Benchmark for 1T-TiSe2

C33
- calculated, vdW-DF2: 30.4 GPa
- calculated, optB88-vdW: 39.1 GPa
- calculated, DFT (LDA): 69.71 GPa
- calculated, r2SCAN+D3: 41.6 GPa
- calculated, DFT (PBE): 4.6 GPa
- calculated, PBE0: 4.1 GPa
- calculated, vdW-DF-cx: 49 GPa
- calculated, DFT (PBEsol): 36.8 GPa
- calculated, r2SCAN+D4: 34.1 GPa
- calculated, PBE+D3: 57.9 GPa
- calculated, OFR2: 30.4 GPa
- calculated, r2SCAN+D3(BJ): 40.64 GPa
- calculated, DFT (r2SCAN): 21.5 GPa
- calculated, optB86b-vdW: 42.8 GPa
- lab: 39 GPa

Lattice constant c
- calculated, vdW-DF3-opt2: 5.966 Å
- calculated, PBE0: 6.699 Å
- calculated, PBE+D3(BJ): 5.857 Å
- calculated, DFT (LDA): 5.798 Å
- calculated, DFT (PBEsol): 5.965 Å
- calculated, DFT (r2SCAN): 6.311 Å
- calculated, optB88-vdW: 6.083 Å
- calculated, BEEF-vdW: 6.552 Å
- calculated, hybrid DFT (HSE06): 6.709 Å
- calculated, DFT (PBE): 6.729 Å
- calculated, vdW-DF-cx: 5.94 Å
- calculated, PBE+D3: 5.87 Å
- calculated, SCAN: 6.243 Å
- calculated, revTPSS: 6.175 Å
- lab: 6.007 Å (hexagonal)

C11
- calculated, SCAN: 112 GPa
- calculated, DFT (LDA): 127.4 GPa
- calculated, r2SCAN+rVV10: 120 GPa
- calculated, r2SCAN+D3(BJ): 121.1 GPa
- calculated, DFT (PBE): 91.7 GPa
- calculated, PBE+D3: 118 GPa
- calculated, DFT (PBEsol): 115 GPa
- calculated, HSE06+D3: 130 GPa
- calculated, OFR2: 114 GPa
- calculated, vdW-DF2: 94.9 GPa
- calculated, r2SCAN0: 129 GPa
- calculated, DFT (r2SCAN): 112 GPa
- calculated, PBE0: 115 GPa
- calculated, LAK: 111 GPa
- lab: 120 GPa (trigonal, single crystal, inelastic neutron scattering)